DFT results

| Compound | Space group | System | Method | Remark | Result | expt. |
|---|---|---|---|---|---|---|
| RbMgCrCl6 | P312 | spins alternating (10-10) planes | B3LYP | - | net magnetic moment μ 0.00 μ_B/atom | - |
| In3GaTe3Se | Cm | -0.75% uniaxial strain along [010] | PET-OMAD-S (machine-learned potential) | - | volume 26.7 Å^3/atom | - |
| trigonal Au4Ga3Sb3 | No. 156 | - | AM05 | - | DOS near EF (about ±0.2 eV) 0.379 states/eV per atom | - |
| rhombohedral barium hexafluoroiridate(IV) | No. 166 | - | r2SCAN meta-GGA | - | volume 14.7 Å^3/atom | BaIrF6 (R-3): volume = 14.38 Å³/atom (293 K, diffraction) |
| tetragonal B2AsP | No. 115 | - | mBJ | - | directional harmonic mean hole mass ⟨1/mh*⟩⁻¹ 0.308 mₑ | - |
| orthorhombic FePt3Ni4 | No. 71 | - | PET-OMat-S (machine-learned potential) | - | lowest Γ-point phonon frequency excluding acoustic modes (imaginary reported as negative) 96.49 cm-1 | - |
| wurtzite zinc selenide | No. 186 | uniaxial [11-20] strain of -1.5% | DFT-LDA | - | conduction-band effective mass 0.09 mₑ | unstrained ZnSe (F-43m): electron mass = 0.13 m_e |
| PbLaAgSe3 | P21/m | - | PBE0 | - | calculated lowest direct bandgap 2.699 eV; median energy of optical transitions 5.304 eV | - |
| trigonal Ga6N4PAs | No. 156 | - | optB88-vdW | - | heat of formation -0.35 eV atom⁻¹ | - |
| cubic spinel germanium nitride | - | - | BLYP+D3(BJ) | - | calculated lowest direct bandgap 1.518 eV | - |
| monoclinic ordered TaSi0.5Ge1.5 | No. 5 | - | r2SCAN meta-GGA | - | calculated E_gap 0.00 eV | TaSi0.5Ge1.5 (alloy): band gap = 0 eV (metallic, no gap) |
| InBi | P4/nmm | - | r2SCAN meta-GGA | - | lattice parameter a 4.874 angstrom; length of lattice vector c 5.305 angstrom; density 8.532 g/cm³; average nearest-neighbor distance 3.088 angstrom; shortest Bi–neighbor distance in the first coordination shell 3.088 angstrom; maximum first-shell bond length around bismuth 3.088 angstrom | a = 5 Å (tetragonal PbO (B10) type, X-ray diffraction) |
| hexagonal scandium chloride | No. 176 | - | PBEsol+SOC | - | calculated lowest direct bandgap 3.074 eV | - |
| orthorhombic ordered Mg0.5Zn0.5Se | No. 26 | - | HSE06 hybrid DFT | - | density 4.161 g/cm³; average nearest-neighbor distance 2.495 angstrom; lattice parameter a 4.113 angstrom; b 7.153 angstrom; length of lattice vector c 6.718 angstrom; average nearest-neighbor distance at the 4-coordinate Mg site 2.565 angstrom | - |
| triclinic ZnGaAlSe3Te | No. 1 | - | SevenNet-l3i5 (machine-learned potential) | - | incompressibility 35 GPa | - |
| nickel orthosilicate spinel | - | +1% (001) biaxial strain | HSE06 hybrid DFT | - | maximum site-projected spin moment 1.716 μ_B | unstrained Ni2SiO4 (Pnma): ordered moment = 2.03 μB (for Ni, 2 K, neutron powder diffraction) |
| K4SnPb3Br12 | I4/m | - | TM | doubtful: it includes the strain energy of another functional's geometry | heat of formation -1.37 eV atom⁻¹ | - |
| orthorhombic Ta7V | No. 47 | +1.6% (100) biaxial strain | r2SCAN meta-GGA | - | volume 17.8 Å^3/atom | - |
| C8H6Se2 | P21/c | at 2 GPa | B1WC | - | calculated lowest direct bandgap 3.422 eV | - |
| rhombohedral AgYPo2 | No. 166 | - | HSE06 hybrid DFT | - | calculated E_gap 1.16 eV | - |
| Sc4AsSe3 | Cmmm | +3% uniaxial strain along [010] | HSE06 hybrid DFT | - | DOS near EF (about ±0.2 eV) 0.386 states/eV per atom | - |
| Zr2FeCo | P4/mmm | - | DFT (PBEsol) | - | net magnetic moment μ 0.20 μ_B/atom | - |
| tetragonal ordered Ba0.75Sr0.25Mg | No. 123 | uniaxial [001] strain of +1.5% | r²SCAN-L | - | DOS near EF (about ±0.2 eV) 0.909 states/eV per atom | - |
| orthorhombic LaIrRhPt3 | No. 74 | - | SevenNet-l3i5 (machine-learned potential) | - | lowest Γ-point phonon frequency excluding acoustic modes (imaginary reported as negative) 36.58 cm-1 | - |